Calculated properties

Experiment gives SnO2 (P42/mnm) a C44 of 103.1 GPa (single crystal, 300 K) and a Poisson's ratio of 0.291 (polycrystal, 293 K). Calculations on rutile tin(IV) oxide in P42/mnm with rigid-ion Morse (force field) yield a c44 of 125.4 GPa and a Poisson's ratio (Voigt–Reuss–Hill average) of 0.269. In experiments on unstrained CoFe (Pm-3m), the ordered moment is 2.9 μB (for Fe). Calculations on CoFe in Cm (+1.6% uniaxial strain along [100]) with PBEsol yield a DOS near EF (about ±0.2 eV) of 0.803 states/eV per atom, a spin polarisation in the vicinity of the Fermi level of -61.21 %, a largest local spin magnetic moment μ_spin of 2.597 μB, an energy relative to the unstrained structure of 1.544 meV/atom and a uniaxial normal stress (compression negative) of 3.028 GPa. Calculations on TiS2 in P-3m1 (+0.5% biaxial strain in the (0001) plane) with PBE+D3(BJ) yield an out-of-plane strain normal to (0001) of -0.199 %. Calculations on Zn3S2Se in P3m1 (at 6 GPa) with PBEsol (remark: without LO-TO splitting) yield a highest optical phonon frequency at Γ of 363 cm^-1. Calculations on Sc2InC MAX phase with PBE yield a DOS near EF (about ±0.2 eV) of 0.495 states/eV per atom. With PBEsol, we obtain for MgZnO2 in P3m1 (remark: without LO-TO splitting) a highest optical phonon frequency at Γ of 535 cm^-1. Calculations on Ba2AlNbO6 in Fm-3m with PBE yield a formation energy from the elements of -2.9 eV atom⁻¹. Calculations on FePtNi2 in F-43m with MACE-MPA-0 (machine-learned potential) yield a lowest optical phonon frequency at Γ (imaginary shown as negative) of 127.5 cm^-1.